{"formula": "AuNi2Ir", "sg": "Pmmm, No. 47", "case": "pressure: 3 GPa", "xc": "DFT (PBE)", "average volume per atom [Å3/atom]": 13.4}
{"formula": "NaMgP", "sg": "P4/nmm", "xc": "r2SCAN+D4", "average volume per atom [Å3/atom]": 20.9}
{"formula": "SnSi6C3", "sg": "Cm", "case": "at 3 GPa", "xc": "DFT (PBEsol)", "average volume per atom [Å3/atom]": 13.4}
{"formula": "hafnium titanate (HfTiO4)", "sg": "Pmmm, No. 47", "xc": "DFT (r2SCAN)", "average volume per atom [Å3/atom]": 11.5}
{"formula": "GaPd3Ag3Sb", "sg": "R3m, No. 160", "xc": "DFT (PBEsol)", "average volume per atom [Å3/atom]": 16.5}
{"formula": "HfO2", "sg": "P42/nmc", "case": "-1.2% biaxial strain in the (001) plane", "observed": "unstrained HfO2 (P21/c): volume 11.53 Å³/atom (diffraction)", "xc": "DFT (PBEsol)", "average volume per atom [Å3/atom]": 10.6}
{"formula": "Li6O2ClBr", "sg": "P4/mmm", "case": "-2% biaxial strain in the (001) plane", "xc": "DFT (LDA)", "average volume per atom [Å3/atom]": 10.9}
{"formula": "SiGe", "sg": "Cm, No. 8", "xc": "DFT (PBEsol)", "average volume per atom [Å3/atom]": 21.3}
{"formula": "TiVTa2Si4", "sg": "Pmm2, No. 25", "xc": "DFT (r2SCAN)", "average volume per atom [Å3/atom]": 14.9}
{"formula": "SnBi2MgO6", "sg": "Cm, No. 8", "xc": "DFT (PBE)", "average volume per atom [Å3/atom]": 14.5}
{"formula": "InH2F", "sg": "P4/mmm", "case": "+0.75% uniaxial strain along [001]", "xc": "DFT (PBEsol)", "average volume per atom [Å3/atom]": 15.2}
{"formula": "Al2GaYN4", "sg": "P3m1, No. 156", "xc": "PW91", "average volume per atom [Å3/atom]": 12.7}
{"formula": "alpha-cristobalite SiO2", "sg": "P41212", "observed": "volume 14.35 Å³/atom (diffraction)", "xc": "DFT (r2SCAN)", "average volume per atom [Å3/atom]": 14.4}
{"formula": "GaAuCl4", "sg": "Cmmm, No. 65", "xc": "DFT (LDA)", "average volume per atom [Å3/atom]": 21.9}
{"formula": "Cr2YRbO6", "sg": "P4/mmm, No. 123", "xc": "DFT (PBE)", "average volume per atom [Å3/atom]": 11.3}
{"formula": "Sc2Zn2CdO6", "sg": "R3m, No. 160", "xc": "DFT (PBEsol)", "average volume per atom [Å3/atom]": 12.8}
{"formula": "tungsten mononitride (WN)", "sg": "I4/mmm, No. 139", "observed": "WN (P-6m2): volume 10.23 Å³/atom (diffraction)", "xc": "PBE+D3(BJ)", "average volume per atom [Å3/atom]": 11.8}
{"formula": "Si3GeP4SeO", "sg": "P1", "xc": "MACE-MPA-0 (machine-learned potential)", "average volume per atom [Å3/atom]": 20.3}
{"formula": "AlCu", "sg": "R-3m", "observed": "AlCu (C2/m): volume 14.03 Å³/atom (diffraction)", "xc": "SevenNet-0 (machine-learned potential)", "average volume per atom [Å3/atom]": 13.7}
{"formula": "PbSrRb2Br6", "sg": "P21/c, No. 14", "case": "uniaxial [100] strain of -1.2%", "xc": "PET-OMat-S (machine-learned potential)", "average volume per atom [Å3/atom]": 39.8}
{"formula": "TiHfMgO5", "sg": "Amm2, No. 38", "case": "-2% (100) biaxial strain", "xc": "DFT (PBEsol)", "average volume per atom [Å3/atom]": 12.0}
{"formula": "Al2LuScO6", "sg": "I-42m, No. 121", "xc": "DFT (LDA)", "average volume per atom [Å3/atom]": 9.3}
{"formula": "Ni4GeSi3", "sg": "R3, No. 146", "xc": "DFT (PBE)", "average volume per atom [Å3/atom]": 12.0}
{"formula": "AlGa4InP6", "sg": "Cm, No. 8", "case": "+1% (100) biaxial strain", "xc": "DFT (PBEsol)", "average volume per atom [Å3/atom]": 21.3}
{"formula": "zinc sulphide (ZnS)", "sg": "P3m1, No. 156", "case": "uniaxial [1-100] strain of +2.4%", "observed": "unstrained ZnS (4-layer polytype, P63mc): volume 19.81 Å³/atom (diffraction)", "xc": "DFT (r2SCAN)", "average volume per atom [Å3/atom]": 19.8}
{"formula": "hcp ruthenium", "case": "pressure: 7.5 GPa", "observed": "Ru (P63/mmc) at ambient pressure: volume 13.57 Å³/atom (diffraction)", "xc": "GFN1-xTB (tight binding)", "average volume per atom [Å3/atom]": 13.6}
{"formula": "wurtzite indium antimonide", "sg": "P63mc, No. 186", "observed": "InSb (F-43m): volume 34.12 Å³/atom (diffraction)", "xc": "DFT (LDA)", "average volume per atom [Å3/atom]": 33.1}
{"formula": "NbHfCN", "sg": "R3m, No. 160", "case": "uniaxial [0001] strain of -1.5%", "xc": "DFT (PBEsol)", "average volume per atom [Å3/atom]": 11.2}
{"formula": "AlGa2NAs2", "sg": "P3m1, No. 156", "case": "+1.5% (0001) biaxial strain", "xc": "DFT (PBE)", "average volume per atom [Å3/atom]": 19.9}
{"formula": "HfPbO2F2", "sg": "R3m, No. 160", "xc": "WC", "average volume per atom [Å3/atom]": 13.7}
{"formula": "Pb3S2Se", "sg": "I4/mmm, No. 139", "xc": "DFT (PBEsol)", "average volume per atom [Å3/atom]": 26.5}
{"formula": "zirconium titanate (ZrTiO4)", "sg": "P-3m1, No. 164", "xc": "SevenNet-0 (machine-learned potential)", "average volume per atom [Å3/atom]": 28.1}